{"formula": "Pb6SiO8", "sg": "P63mc", "case": "neutral interstitial silicon (Si_i), vs. pure elements, 30 atoms/cell", "xc": "optB88-vdW", "remark": "doubtful: it includes the strain energy of another functional's geometry", "formation energy [eV]": -0.3}
{"formula": "DyLaRu6B4", "sg": "P6/mmm", "xc": "DFT-PBE", "volume [Å³ per atom]": 13}
{"formula": "Al2InB3N6", "sg": "P31m", "xc": "PET-MAD-S 1.6 (machine-learned potential)", "elastic Debye temperature [K]": 684.4}
{"formula": "Ni4GaAl3", "sg": "P4/mmm", "case": "In substituting for Al (site 1 of 2), 16.7% In", "xc": "SCAN", "density of states within about 0.4 eV of the Fermi level [states/eV per atom]": 0.429}
{"formula": "Al4PAsSb2", "sg": "Cm", "xc": "DFT-PBEsol", "bulk modulus [GPa]": 63}
{"formula": "ScGaO3", "sg": "R32", "xc": "DFT-PBEsol", "computed band gap [eV]": 3.8}
{"formula": "ordered GaAs0.75Sb0.25 (010) surface", "sg": "Cm", "case": "t_film = 8.2 Å", "xc": "DFT-PBEsol", "electron affinity [eV]": 3.9}
{"formula": "Ba3GeO5", "sg": "I4/mcm", "case": "neutral oxygen-site vacancy (VO) (next to 1 Ge), 36-atom host supercell", "xc": "DFT (LDA)", "mean outward shift of the defect site's first shell of neighbours [Å]": -0.257, "largest shift of a host atom [Å]": 0.264}
{"formula": "InPN2", "sg": "P3m1", "xc": "PBE+D3(BJ)", "formation energy [eV per atom]": 0.3}
{"formula": "rock-salt NaF", "case": "potassium-on-sodium substitution (KNa), 1/16 substitution", "xc": "DFT-PBE", "remark": "doubtful: it includes the strain energy of another functional's geometry", "substitution energy [eV]": 0.5}
{"formula": "AuAl (010) surface", "sg": "P21/m", "case": "t_film = 8.7 Å", "xc": "DFT (LDA)", "remark": "doubtful: it includes the strain energy of another functional's geometry", "surface energy [J/m²]": 1.3}
{"formula": "Hf5CN4", "sg": "I4/m", "case": "neutral carbon antisite on the nitrogen site (CN), vs. pure elements, 30 atoms/cell", "xc": "DFT-PBEsol", "formation energy [eV]": 1.6}
{"formula": "ZrSnS4", "sg": "P2/m", "case": "atomically thin sheet, 1L nanosheet", "xc": "DFT-HSE06", "electron affinity [eV]": 6.1}
{"formula": "1T-HfS2", "xc": "r²SCAN+D3(BJ)", "lattice constant a [Å]": 3.620, "lattice constant c [Å]": 5.865, "measured": "a = 3.63, c = 5.86 Å (hexagonal)"}
{"formula": "Hg3Zn3STe5", "sg": "P3m1", "xc": "DFT-r2SCAN", "formation energy [eV per atom]": -0.3}
{"formula": "PbSi3C3Sn", "sg": "Pm", "xc": "DFT-PBE", "volume [Å³ per atom]": 16}
{"formula": "Zn2Ga3AlO8", "sg": "R-3m", "case": "neutral zinc-site vacancy (VZn), 28-atom host supercell", "xc": "DFT-PBEsol", "net spin moment of the cell [μB]": 2, "largest spin moment on one atom [μB]": 0.423}
{"formula": "TiCoNiSi2 (100) surface", "sg": "I-4m2", "case": "t_film = 7.1 Å", "xc": "DFT (LDA)", "density of states within about 0.2 eV of the Fermi level [states/eV per atom]": 0.851}
{"formula": "PbSiGe2", "sg": "R3m", "xc": "DFT-PBE", "volume [Å³ per atom]": 27}
{"formula": "CuFeMn2O6", "sg": "R3", "case": "neutral iron antisite on the copper site (FeCu), 40-atom host supercell", "xc": "WC", "remark": "doubtful: the moment doesn't fit the electron count, so bands are partly filled on this k-mesh", "net spin moment of the cell [μB]": 9.606, "largest spin moment on one atom [μB]": 3.679}
{"formula": "2H-WSe2", "case": "neutral selenium-site vacancy (VSe), 24-atom host supercell", "xc": "PBE+D3(BJ)", "mean outward shift of the defect site's first shell of neighbours [Å]": -0.078, "largest shift of a host atom [Å]": 0.097}
{"formula": "Ag2GeO3 (100) surface", "sg": "Pmmn", "case": "t_film = 6.1 Å", "xc": "DFT-r2SCAN", "surface energy [J/m²]": 0.7}
{"formula": "ordered Cd0.75Zn0.25Se", "sg": "Pmm2", "xc": "PET-OMat-S+D3(BJ) (machine-learned potential)", "volume [Å³ per atom]": 27}
{"formula": "CoNiGeSi (110) surface", "sg": "Pmm2", "case": "t_film = 6.7 Å", "xc": "DFT (LDA)", "work function [eV]": 4.8}
{"formula": "Hf2Zr3N5", "sg": "C2/m", "case": "(100) surface, 4.6 Å film", "xc": "DFT-PBEsol", "surface energy [J/m²]": 2.9}
{"formula": "ordered Ta0.5Nb0.5C", "sg": "P-6m2", "xc": "DFT-PBE", "lattice constant a [Å]": 3.721, "lattice constant c [Å]": 13.23}
{"formula": "KSbSe2", "sg": "P2/c", "case": "(001) surface, 6.3 Å film", "xc": "rev-vdW-DF2", "remark": "doubtful: it includes the strain energy of another functional's geometry", "surface energy [J/m²]": 0.2}
{"formula": "In4Al2P3As3", "sg": "Cm", "xc": "DFT-r2SCAN", "density [g/cm³]": 4.575, "mean distance to the nearest neighbour [Å]": 2.481, "lattice constant a [Å]": 21.53, "lattice constant b [Å]": 4.141, "lattice constant c [Å]": 7.178, "β of the conventional cell [°]": 109.5}
{"formula": "Zn2SnO4", "sg": "Pbam", "xc": "MACE-MPA-0 (machine-learned potential)", "bulk modulus [GPa]": 149, "measured": "Zn2SnO4 (inverse cubic spinel, Fd-3m): bulk modulus = 150 GPa (300 K, high-pressure synchrotron powder XRD)"}
{"formula": "Ag2Se (010) surface", "sg": "Cmcm", "case": "t_film = 3.9 Å", "xc": "DFT-PBEsol", "surface energy [J/m²]": 0.2}
{"formula": "Cd8SeS3Te4", "sg": "P3m1", "xc": "PET-MAD-S 1.6 (machine-learned potential)", "shear modulus (Hill average) [GPa]": 12.37, "Young's modulus (Hill average) [GPa]": 33.99, "elastic constant C11 [GPa]": 63.38, "elastic constant C12 [GPa]": 36.98, "elastic constant C13 [GPa]": 32.36, "elastic constant C33 [GPa]": 75.21}
{"formula": "CaHfPt2 (010) surface", "sg": "Amm2", "case": "t_film = 10.1 Å", "xc": "DFT (LDA)", "density of states within about 0.2 eV of the Fermi level [states/eV per atom]": 0.658}